Calculated properties

[r2SCAN] Sc6OsCu5 (Immm): electrical resistivity due to phonon scattering at room temperature in the direction of highest conductivity, calculated with r²SCAN = 21.62 μΩ·cm
[ensemble Monte Carlo (on r²SCAN's valleys corrected by HSE06, with an input set by hand)] Mg2HgZnTe4 (I-4), bands: hse06, direction: fastest, kelvin: 300, field: 100, length: 50, alpha: 0.95, height: 0.79 (remark: with an input chosen by hand): average electron velocity over the first 50 nm at 100 kV/cm = 2.98 10⁷ cm/s, MC-simulated electron mobility μ_n along the applied field = 610 cm2/V·s
[r²SCAN+rVV10] Li2MgSe2 (R3m): net magnetic moment μ = 0.0 μB/atom
[G₀W₀@r²SCAN] CaV2O6 (I4mm) (remark: or more): electron effective mass m* from one-shot GW along the axis of largest mass = 50 m₀
[HSE06] defect chalcopyrite CdAl2S4 (I-4): calculated band gap = 4.0 eV [measured: band gap = 3.82 eV (single crystal, 295 K, transmittance and reflectance)]
[r2SCAN] Te7Se2 (001) (P2/c): ionization energy = 5.1 eV
[AMSET without the carriers' screening of phonons (r²SCAN's bands fitted to HSE06's, with spin-orbit coupling)] CsCu2NbTe4 (C2), temperature: 300, bands: hse06, carriers: electrons, doping: 19: electron mobility at room temperature (AMSET) = 5 cm2/V·s, AMSET electron mobility along the second-best axis at room temperature = 3 cm2/V·s, polar optical phonon (POP) fraction of intrinsic electron scattering at room temperature = 98 %, inverse electron lifetime due to polar phonons in the impurity-free crystal at room temperature = 147.4 per ps, electron mobility at n = 10¹⁹ cm⁻³ and 300 K (AMSET) = 4 cm2/V·s, AMSET n-type conductivity at room temperature for n = 10¹⁹ cm⁻³ = 7 S/cm
[HSEsol] VO (P6_3/mmc): net magnetic moment μ = 0.0 μB/atom